First-principles data

(001)-oriented monoclinic ZrO2 surface (#14), thickness t = 5.2 Å / PBE0@PBE / theoretical bandgap 6.60 eV; vs experimental value: bulk ZrO2 (P21/c): band gap = 5.5 eV